Simulation summary

## BaSrZn2 (space group R3m)
HSEsol results
electronic DOS in a window of about ±0.4 eV centered on the Fermi energy: 0.822 states/eV per atom

## VRh5, thin (010)-oriented layer, about 11 Å thick, with Ru for the outermost Rh
LDA results
theoretical VBM–CBM gap: 0.00 eV

## tetragonal bismuth oxyselenide (space group I4/mmm, no. 139)
PBEsol results
a: 3.874 Å
length of lattice vector c: 12.15 Å
measured: a = 3.89 Å (body-centred tetragonal layered, X-ray diffraction)

## cubic lithium orthotantalate (space group I-43m, no. 217), zinc replacing lithium (ZnLi), 1 in 12
TASK results
net spin magnetization integrated over the cell: 1 μ_B
largest on-site spin moment: 0.462 μ_B

## orthorhombic AgSnCrSe3 (space group Cmcm, no. 63)
PBEsol results
net spin moment: 0.50 Bohr magnetons per atom

## trigonal K2NaAg3C6N6 (space group P-31m, no. 162), neutral nitrogen-site vacancy (VN), 36-atom cell, from the pure elements
r²SCAN results
energy of formation: 5.51 eV

## hexagonal Ti4SnN2O (space group P-6m2, no. 187), neutral native nitrogen interstitial (N_i), 32-atom cell, from the pure elements
TM results
remark: doubtful: it includes the strain energy of another functional's geometry
energy of formation: 1.04 eV

## tetragonal Ti2FeCoSb2 (space group P-4m2, no. 115), neutral antisite cobalt on the iron sublattice (CoFe), 24-atom cell, from the pure elements
PBEsol results
energy of formation: -0.90 eV

## orthorhombic Al4ZrTiO10 (space group Amm2, no. 38)
r²SCAN results
theoretical largest spacing between adjacent energy levels near the Fermi level: 3.627 eV
theoretical HOMO-LUMO gap: 3.627 eV

## cubic La6In2CO (space group Fm-3m, no. 225), zinc replacing indium (ZnIn), 1 in 8
SCAN+rVV10 results
remark: doubtful: it includes the strain energy of another functional's geometry
substitutional energy: 1.60 eV

## monoclinic Al8N7P (space group Cm, no. 8), neutral nitrogen-site vacancy (VN) (site 6 of 7), 32-atom cell
r²SCAN results
average nearest-neighbor outward relaxation at the defect site: 0.040 Å
displacement d_max of the most displaced host atom: 0.237 Å

## orthorhombic Sc2CoAs (space group Amm2, no. 38)
AM05 results
electronic DOS in a window of about ±0.4 eV centered on the Fermi energy: 0.771 states/eV per atom